NaNb3O8 (Pmmn): theory against experiment

Volume. Calculations give 14.21 Å³/atom with r²SCAN and 14.26 Å³/atom with HSE06. Experiment gives 14.05 Å³/atom (diffraction).